Computed values

crystal  space group  case  functional  remark  result  lab value
Bi2O2Se  I4/mmm, tetragonal  -  HSE06  -  calculated lowest direct bandgap 2.20 eV; calculated E_gap with SO coupling 0.86 eV  -
NpZnGe2  P4/mmm, tetragonal  -  r2SCAN  -  magnetic moment per atom 0.00 μB/atom  -
Ni8InB15O32  P1, triclinic  -  r2SCAN+U  -  largest site-resolved magnetic moment 1.73 Bohr magnetons; saturation magnetization 0.00 T; FM stabilisation energy against the most favourable competing order -6 meV per magnetic atom  -
L21 Ni2HfGa(111) surface  -  treated as non-magnetic  r2SCAN+rVV10  -  WF 4.94 eV  -
tau-Ti3Co20B6  -  -  PBEsol  -  enthalpy of formation -0.39 eV per atom  -
Mg3HgTe4  I-42m, tetragonal  neutral Mg monovacancy  r2SCAN+rVV10  -  change in net magnetic moment per vacancy 0.00 Bohr magnetons  -
antiperovskite Ca3SnO  Pm-3m, cubic  -  r2SCAN+rVV10  -  atomic volume 22.1 Å^3/atom  volume 22.59 Å³/atom (diffraction)
Ti3AlC2  P63/mmc  dilute Cu solute  r2SCAN  -  ΔH_sol(Cu) 0.75 eV; enthalpy of solution of Cu at saturation 0.97 eV; relaxation volume of the Cu solute -0.9 Å³; heat of solution at saturation minus that from the element 0.22 eV  -
In3SbO7  Pnma, orthorhombic  treated as non-magnetic  HSE06  -  calculated lowest direct bandgap 2.58 eV; density ρ 7.20 g/cm³  -
BaSrMgSi2O7  P21  -  r2SCAN+U ΔSCF  -  Stokes shift energy of trivalent cerium 0.14 eV  -
YScO2(O2)  Cm  -  r2SCAN  -  self-trapped hole level depth 1.85 eV; hole self-trapping energy 0.68 eV; energy level above the VBM of a hole self-trapped on O 1.85 eV  -
Pd2Cu5Al  P4/mmm, tetragonal  -  r2SCAN  -  B0 167 GPa  -
ScAl26P27(331) surface  F-43m, cubic  -  r2SCAN  may be polar  γ_surf 1.29 J m-2  -
InAsS3  Cmc2_1, orthorhombic  -  HSE06  -  calculated band-gap energy 1.51 eV  -
InZr3N2  P63/mmc  (10-11) surface  r2SCAN  -  γ_surf 1.65 J m-2  -
Sr16Zn16BBi32  P4/mmm  no spin  r2SCAN+rVV10  -  density ρ 8.06 g/cm³; cohesive energy Ec 2.73 eV per atom; electronic density of states at the Fermi level N(EF) 0.179 per eV per atom  -